Calculated properties

1. Mg2SnSe3 [Immm]: DFT-r2SCAN electron band mass 0.34 m₀
2. cubic diamond (C), +1.2% biaxial strain in the (001) plane: LCBOP (force field) average volume per atom 6 Å³ per atom [expt.: unstrained C (Fd-3m): volume = 5.67 Å³/atom (303 K, diffraction)]
3. AlGa3In2N6 [Cm, No. 8], +3% biaxial strain in the (001) plane: DFT-PBEsol reciprocal of the direction-averaged inverse hole effective mass 0.468 m₀, E_strained − E_unstrained 19.10 meV per atom, half-trace of the in-plane stress tensor (compression negative) 7.994 GPa
4. ordered Cd0.6Hg0.4Te [R3m, No. 160]: DFT-PBE average volume per atom 37 Å³ per atom
5. CdSnSeTe, 2D sheet: WC electronic density of states near the Fermi level (within about 0.2 eV) 0.236 states/eV per atom
6. In2Fe3 [R-3m, No. 166], +1% biaxial strain in the (0001) plane, other dimensions held: vdW-DF-C09 electronic density of states near the Fermi level (within about 0.2 eV) 0.867 states/eV per atom, spin polarization around the Fermi energy -49.09 %, largest atomic spin magnetic moment 2.039 μ_B
7. NiIr [Pm-3m], at 1.5 GPa: DFT-PBE average volume per atom 13 Å³ per atom
8. cubic perovskite TiSrO3, +3% biaxial strain in the (001) plane: DFT-PBEsol computed smallest valence-to-conduction band gap at the same k-point 2.039 eV [expt.: unstrained TiSrO3 (cubic perovskite, Pm-3m): smallest direct gap = 3.77 eV (single crystal, 300 K, spectroscopic ellipsometry)]
9. Au2Mn [I4/mmm, No. 139], at 5 GPa: DFT-PBE lowest optical phonon frequency at Γ (imaginary shown as negative) 112.6 cm-1
10. FeCo [Cmm2, No. 35], +4.5% biaxial strain in the (010) plane: DFT-PBEsol average volume per atom 11 Å³ per atom [expt.: unstrained FeCo (Pm-3m): volume = 11.66 Å³/atom (diffraction)]
11. CrTa3Hf2C6 [Cm, No. 8]: DFT-PBE formation energy per atom -0.6 eV/atom
12. Ni3CoSi4 [R3, No. 146], on the lattice of PtNi3Si4: DFT (LDA) electronic density of states near the Fermi level (within about 0.2 eV) 0.452 states/eV per atom
13. Ni3PdGe2Si2 [Pm, No. 6], +3% uniaxial strain along [001]: LAK electronic density of states near the Fermi level (within about 0.2 eV) 0.294 states/eV per atom
14. W3Mo2Si10 [C2/m], +1% uniaxial strain along [010]: DFT-PBE electronic density of states near the Fermi level (within about 0.4 eV) 0.126 states/eV per atom
15. spinel CdY2Se4: PET-OMat-S (machine-learned potential) formation energy per atom -1.5 eV/atom
16. ordered Mg0.125Cd0.5Zn0.375O [Pm, No. 6], -1.2% uniaxial strain along [001]: DFT (LDA) computed bandgap 0.3 eV
17. LiAuCu [Imma]: DFT-PBE unit-cell parameter a 4.919 Å, lattice parameter b 5.512 Å, cell length c 7.257 Å, density 9.028 g/cc, mean nearest-neighbor separation 2.669 Å
18. AgTa [P4/nmm, No. 129]: DFT-PBEsol (remark: without LO-TO splitting) highest Γ-point phonon frequency 167 cm-1
19. PdSi [F-43m, No. 216], at 12 GPa: DFT-PBEsol average volume per atom 18 Å³ per atom [expt.: PdSi (Pnma) at ambient pressure: volume = 14.65 Å³/atom (diffraction)]
20. tetragonal WO3 [P4/nmm, No. 129], -4.5% biaxial strain in the (110) plane: DFT-PBEsol lowest optical phonon frequency at Γ (imaginary shown as negative) -329.8 cm-1
21. ordered SnS0.25Se0.25Te0.5 [P2/m, No. 10]: PET-MAD-S 1.6 (machine-learned potential) GH 23.06 GPa, Young's modulus (Voigt–Reuss–Hill average) 58.79 GPa
22. ordered InP0.125As0.875 [I-42m, No. 121], at 2 GPa: MACE-MPA-0+D3(BJ) (machine-learned potential) average volume per atom 27 Å³ per atom
23. AlScO3 [C2/m, No. 12], +3% biaxial strain in the (001) plane: DFT (LDA) electron band mass 1.52 m₀
24. ZrAl2BaO6 [R32, No. 155], at 4 GPa: DFT-PBE average volume per atom 11 Å³ per atom
25. Zr7P4O8 [P-1, No. 2], +0.5% uniaxial strain along [010]: DFT-PBEsol computed bandgap 0.5 eV
26. ordered Sn0.5Si0.5O2 [Cmmm, No. 65]: PBEsol+U lowest optical phonon frequency at Γ (imaginary shown as negative) 109.2 cm-1
27. ordered Sn0.25Ge0.75Se [Pm, No. 6], -2% uniaxial strain along [100]: DFT (LDA) E_strained − E_unstrained 0.798 meV per atom, σ_uniaxial (tensile > 0) -0.587 GPa
28. B31 NiSi, +3% biaxial strain in the (001) plane: PET-OMat-S (machine-learned potential) lowest optical phonon frequency at Γ (imaginary shown as negative) 144.8 cm-1
29. Pb4PtRh [Cmme, No. 67], +1% uniaxial strain along [100]: DFT-PBE E_strained − E_unstrained 0.540 meV per atom, σ_uniaxial (tensile > 0) 0.766 GPa
30. ordered YIn0.5Ga0.5O3 [R3, No. 146]: DFT-PBEsol lowest optical phonon frequency at Γ (imaginary shown as negative) 134.9 cm-1
31. Al2GaN3 [P3m1, No. 156], P3m1 order with 33% unlike pairs: DFT-PBEsol energy per atom referenced to the P3m1-ordered phase with 17% unlike pairs 1.017 meV per atom
32. Fe6CuSn4 [R-3m]: DFT-PBEsol average volume per atom 15 Å³ per atom